First-principles data

Formula & Space group & Case & Theory & Remark & Result & expt. \\
\hline
chalcopyrite ZnSnAs2 & I-42d & - & DFT-PBEsol & - & formation energy from the elements -0.15 eV atom⁻¹ & formation enthalpy -58.6 kJ/mol \\
HfZr$_2$TiO$_8$ & I-42m, no. 121 & neutral $\mathrm{V_{Zr}}$ defect, 24 atoms per supercell, pure elements as reference & DFT (r2SCAN) & doubtful: it includes the strain energy of another functional's geometry & formation energy 16.11 eV & - \\
Ba$_4$ZrTiSn$_2$O$_{12}$ & I4/mmm, no. 139 & - & SevenNet-l3i5 (machine-learned potential) & - & bulk modulus 148 GPa & - \\
In$_2$GaP$_2$As & Imm2, no. 44 & (010) facet, 18.4 Å slab & DFT (r2SCAN) & - & IP 5.17 eV & - \\
Ga$_5$AlN$_6$ & P31m, no. 157 & (10-10) facet, 4.8 Å slab & HSE06@PBE & - & EA 3.81 eV & - \\
Si$_5$GeN$_8$ & Cc, no. 9 & - & DFT (LDA) & doubtful: it includes the strain energy of another functional's geometry & formation energy from the elements -1.22 eV atom⁻¹ & - \\
Ti$_2$Si$_3$C$_5$ & P3m1, no. 156 & neutral $\mathrm{Li_{i}}$ defect, 30 atoms per supercell, pure elements as reference & DFT-PBE & doubtful: the cells may differ in a second way, such as a distortion that only some of them made, so their differences needn't come from the stated change & formation energy 1.12 eV & - \\
SnPtS2Se2 & P3m1 & neutral Sn-on-S antisite (site 1 of 2), 24-atom cell & PBE+D3(BJ) & - & mean outward NN displacement Δr around the defect 0.046 Å; maximum change in position of a host atom 0.154 Å & - \\
Bi$_2$Sb$_2$STe$_5$ & Cm, no. 8 & $\mathrm{Sn_{Sb}}$ defect (site 1 of 2), substitution level 1/6 & PBE0 & doubtful & total spin magnetic moment of the cell 0.500 μB; maximum site-projected spin moment 0.076 μB & - \\
InAlO$_3$ & R3m, no. 160 & neutral $\mathrm{In_{i}}$ defect, 35-atom simulation cell & RPBE & - & calculated maximum gap around the Fermi energy 1.445 eV; calculated HOMO-LUMO gap 0.000 eV & - \\
GaAlAs$_2$ & Pmn2$_1$, no. 31 & - & DFT-PBE & - & formation energy from the elements -0.42 eV atom⁻¹ & - \\
α′-Ag$_3$In & - & - & PBEsol+SOC & - & DOS within ~0.2 eV of E$_F$ 0.287 states/eV per atom; average Fermi velocity 12.40 10⁵ m/s & - \\
W$_4$S$_5$Te$_3$ & P3m1, no. 156 & - & PBE+D3(BJ) & - & cell parameter a 3.269 Å; c-axis lattice parameter 25.47 Å & - \\
TiWAgCu$_2$ & I4mm, no. 107 & (110) facet, 3.8 Å slab & DFT-PBEsol & - & DOS within ~0.2 eV of E$_F$ 1.174 states/eV per atom & - \\
YAlO$_3$ (yttrium orthoaluminate) & R32, no. 155 & $\mathrm{N_{O}}$ defect (next to 2 Al and 2 Y), 16.7% N doping & DFT (r2SCAN) & doubtful & maximum site-projected spin moment 0.530 μB & - \\
Au$_3$CuSn$_4$ & C2/m, no. 12 & (100) facet, 10.8 Å slab & PBE+D3 & - & calculated band-gap energy 0.00 eV & - \\
MgGeO$_3$ (magnesium metagermanate) & C2/m, no. 12 & neutral $\mathrm{V_{Mg}}$ defect, 30-atom simulation cell & DFT-PBE & - & total spin magnetic moment of the cell 2 μB; maximum site-projected spin moment 0.420 μB & - \\
LaLuO$_3$ (lanthanum lutetium oxide) & P3m1, no. 156 & (11-20) facet, 3.8 Å slab & PBE+D3 & - & calculated minimum direct band gap 2.970 eV & LaLuO3 (Pnma): optical gap 5.6 eV (at an unstated temperature, on a single crystal) \\
SnSi$_3$C$_2$Ge$_2$ & R3m, no. 160 & - & PET-OMat-S (machine-learned potential) & - & shear modulus (VRH average) 42.76 GPa; E$_{VRH}$ 111.2 GPa; elastic tensor component C$_{11}$ 154.6 GPa; elastic tensor component C$_{12}$ 56.99 GPa; elastic tensor component C$_{13}$ 52.41 GPa; elastic tensor component C$_{33}$ 208.8 GPa & - \\
PtCu$_3$Al$_8$ & C222, no. 21 & neutral $\mathrm{V_{Cu}}$ defect (site 2 of 3), 36 atoms per supercell, pure elements as reference & RPBE & doubtful: it includes the strain energy of another functional's geometry & formation energy 0.80 eV & - \\
MgCdIn$_4$S$_8$ & F-43m, no. 216 & - & hybrid DFT (HSE06) & - & calculated maximum gap around the Fermi energy 2.563 eV; calculated HOMO-LUMO gap 2.563 eV & - \\
Fe3Ni & Cmmm & (010) surface, 7.8 Å film & optB86b-vdW & doubtful: it includes the strain energy of another functional's geometry & surface energy γ 2.63 J/m^2 & - \\
MoSeTe & - & isolated sheet & DFT-PBE & - & electron band mass 0.62 mₑ & - \\
ScZrGa$_2$Ge$_2$ & Amm2, no. 38 & (010) facet, 5.8 Å slab & DFT (LDA) & - & calculated band-gap energy 0.00 eV & - \\
K$_8$ZnHgP$_2$As$_2$ & Pm, no. 6 & - & DFT-PBE & doubtful: it includes the strain energy of another functional's geometry & ΔH$_{mix}$ relative to K$_4$HgPAs (R3m) and K$_4$ZnPAs (R3m) 1.516 meV/atom & - \\
AgYO$_2$ & P6$_3$/mmc, no. 194 & - & DFT-PBEsol & - & calculated maximum gap around the Fermi energy 2.606 eV; calculated HOMO-LUMO gap 2.606 eV & - \\
HfNbZr$_4$Ti$_2$Si$_8$ & Pm, no. 6 & - & PET-OMAD-S (machine-learned potential) & - & average volume per atom 16.3 Å3/atom & - \\
Sc2FeCoRh2 & C2/m & - & PET-OMat-S (machine-learned potential) & - & ΔH$_{mix}$ relative to ScFeRh (Imma) and ScCoRh (Imma) -11.28 meV/atom & - \\
TlGaSeTe & R3m, no. 160 & isolated sheet, 2-layer stack & DFT (LDA) & - & work function 4.86 eV & - \\
ThBiSe & P4/nmm & (001) surface, 8.7 Å film & MACE-MPA-0 (machine-learned potential) & - & surface energy γ 0.66 J/m^2 & - \\
TiAl$_3$O$_6$ & R3, no. 146 & - & DFT (r2SCAN) & doubtful: it includes the strain energy of another functional's geometry & formation energy from the elements -3.24 eV atom⁻¹ & - \\
MgHgSeTe & R3m, no. 160 & (11-20) facet, 8.9 Å slab & HSE06@PBE & - & EA 3.77 eV & - \\